crystal & symmetry & system & theory & remark & E$_{f}$ [eV atom⁻¹] & experiment \\
\hline
TaRe & P4/nmm & - & LAK & - & -0.27 & - \\
WReSe$_{2}$Te$_{2}$ & P-6m2, No. 187 & - & r²SCAN+rVV10 & doubtful: it includes the strain energy of another functional's geometry & -0.10 & - \\
ZrSn2Se6 & - & sheet & DFT-PBE & - & -0.63 & - \\
Co$_{3}$PdGeSi$_{3}$ & Pm, No. 6 & - & revPBE & - & -0.37 & - \\
In$_{6}$N$_{3}$P$_{2}$As & P3m1, No. 156 & - & MACE-MPA-0 (machine-learned potential) & - & 0.05 & - \\
GeSb$_{2}$Se$_{4}$ & R-3m, No. 166 & - & revPBE+D3(BJ) & doubtful: it includes the strain energy of another functional's geometry & -0.09 & - \\
ZnSnN$_{2}$ & R-3m, No. 166 & - & PBE+D3(BJ) & - & -0.04 & - \\
Pb$_{5}$C$_{4}$Ge & P3m1, No. 156 & - & DFT (LDA) & doubtful: it includes the strain energy of another functional's geometry & 1.33 & - \\
HfGe$_{5}$N$_{8}$ & I-4, No. 82 & - & PET-OMat-S (machine-learned potential) & - & -0.25 & - \\
YMg$_{3}$Si$_{2}$ & P6/mmm, No. 191 & - & PET-OMat-S (machine-learned potential) & - & -0.12 & - \\
Cd$_{2}$SSe & P4/mmm, No. 123 & started as P4/mmm & DFT-PBEsol & - & -0.49 & - \\
NbAuNa2O4 & P-6m2, No. 187 & - & MACE-MPA-0 (machine-learned potential) & - & -1.57 & - \\
Cu$_{2}$FeSiTe$_{4}$ & Fmm2, No. 42 & - & DFT-PBEsol & - & 0.02 & - \\
TaReS$_{4}$ & P-6m2, No. 187 & - & optB88-vdW & - & -0.94 & - \\
Pb$_{2}$HfTiO$_{6}$ & P4mm, No. 99 & - & DFT (r2SCAN) & doubtful: it includes the strain energy of another functional's geometry & -2.74 & - \\
Cd$_{2}$STe & P4/mmm, No. 123 & - & DFT-PBEsol & - & -0.30 & - \\
TaHf2NbSi4 & Pmmm & - & DFT (r2SCAN) & - & -0.35 & - \\
V5GaC2 & I4/mcm & - & DFT-PBE & - & -0.38 & - \\
TaSbO$_{5}$ & Cmcm, No. 63 & - & DFT-PBE & - & -1.91 & - \\
NiCu$_{2}$Zn & P4/mmm, No. 123 & - & DFT (r2SCAN) & - & -0.12 & - \\
Pt3Ir5Si8 & Cm & - & DFT-PBE & - & -0.73 & - \\
Be12Hf & I4/mmm & - & MS2 & doubtful: it includes the strain energy of another functional's geometry & -0.13 & - \\
HgZnOS & P3m1 & - & DFT-PBEsol & - & -0.48 & - \\
Ti$_{2}$V$_{2}$Si$_{3}$Ni & Pm, No. 6 & - & DFT-PBE & - & -0.52 & - \\
ScGaO$_{3}$ & R3c, No. 161 & - & RPBE & doubtful: it includes the strain energy of another functional's geometry & -2.45 & - \\
Zn5S4Se & R3m & - & DFT-PBEsol & - & -0.78 & - \\
LiYZn$_{6}$P$_{5}$ & I4mm, No. 107 & - & DFT-PBE & - & -0.28 & - \\
Ba$_{3}$Hf$_{3}$Al$_{2}$P$_{2}$ & P-4m2, No. 115 & - & r²SCAN+rVV10 & doubtful: it includes the strain energy of another functional's geometry & -0.04 & - \\
Sn$_{4}$As & I4/mmm, No. 139 & - & AM05 & - & 0.04 & - \\
TiNbCo$_{4}$ & F-43m, No. 216 & - & DFT-PBEsol & - & -0.25 & - \\
BaCaSb$_{4}$O$_{12}$ & P-31m, No. 162 & - & DFT-PBE & - & -1.64 & - \\
B2 RuTi & Pm-3m & - & DFT-PBE & - & -0.75 & formation enthalpy = -0.7981 eV/atom (calorimetry) \\